Compound  Space group  System  Method  Result  experiment
cubic LiYC  F-43m  -  QSGW  computed min. direct gap 1.732 eV  -
tetragonal GaAl2Sb3  I-4m2  -  hybrid DFT (HSE06)  computed min. direct gap 1.398 eV  -
tetragonal Mg2CdZnTe4  P-4m2  +3% biaxial strain in the (110) plane, other dimensions held  DFT-PBEsol  computed min. direct gap 1.196 eV  -
Mg2Zn2S3Te  Amm2  at 2 GPa  TASK  computed min. direct gap 2.631 eV  -
wurtzite BeS  P63mc  -  hybrid DFT (HSE06)  computed min. direct gap 6.272 eV  -
Al8NP7  P-4m2  at 1.5 GPa  MS1  computed min. direct gap 1.494 eV  -
MgZn2S2Te  Imm2  -2.4% uniaxial strain along [100]  DD-r²SCANH  computed min. direct gap 2.550 eV  -
tetragonal Mg2ZnN2  I4/mmm  at 12 GPa  LC-ωPBE  computed min. direct gap 6.149 eV  -
trigonal CaAlSnH  P3m1  -  hybrid DFT (HSE06)  computed min. direct gap 1.698 eV; reciprocal of the direction-averaged inverse hole effective mass 0.170 m_e  -
trigonal Li2BaCaSb2  P-3m1  -  DFT-PBEsol  computed min. direct gap 0.659 eV  -
beta-Li3Sb  -  +3% biaxial strain in the (001) plane  evGW0@PBEsol  computed min. direct gap 2.984 eV  Li3Sb (Fm-3m): smallest direct gap 3.1 eV (film, optical)
coesite (SiO2)  C2/c  +1% biaxial strain in the (010) plane, other dimensions held  B3LYP  computed min. direct gap 8.074 eV  unstrained SiO2 (P42/mnm): optical gap 8.75 eV (single crystal, 290 K, optical absorption threshold)
trigonal CdZn3Se3Te  P3m1  -  DFT (r2SCAN)  computed min. direct gap 0.299 eV  -
rhombohedral FrYSe2  R-3m  -0.8% uniaxial strain along [11-20]  DFT (r2SCAN)  computed min. direct gap 2.581 eV  -
trigonal In2ZrF6  P-3m1  -  hybrid DFT (HSE06)  computed min. direct gap 4.517 eV  -
AlBP2  P3m1  -  hybrid DFT (HSE06)  computed min. direct gap 2.107 eV  -
monoclinic TlNbO4  P2/c  -  evGW0@r²SCAN  computed min. direct gap 3.837 eV  -
hexagonal AgAlO2  P63/mmc  +0.75% biaxial strain in the (11-20) plane  DFT-PBEsol  computed min. direct gap 2.467 eV  -
orthorhombic PbLaAgSeTe2  Cmcm  -  hybrid DFT (HSE06)  computed min. direct gap 1.765 eV  -
Y2ScAlN4  Pmmm  -  hybrid DFT (HSE06)  computed min. direct gap 1.444 eV  -
BaPbF6  R-3  +2.25% shear strain between [1-100] and [0001]  hybrid DFT (HSE06)  computed min. direct gap 5.500 eV  -
trigonal MgZn7O8  P3m1  -3% biaxial strain in the (0001) plane  r²SCAN+D3(BJ)  computed min. direct gap 1.504 eV  -
AcF2I  P-3m1  -2.4% uniaxial strain along [1-100], other dimensions held  HSE06+D3(BJ)  computed min. direct gap 5.212 eV; strain energy Es 5.078 meV atom⁻¹; uniaxial tensile stress (negative in compression) -3.004 GPa  -
tetragonal Mg5S2Te3  I-4m2  -  hybrid DFT (HSE06)  computed min. direct gap 3.131 eV  -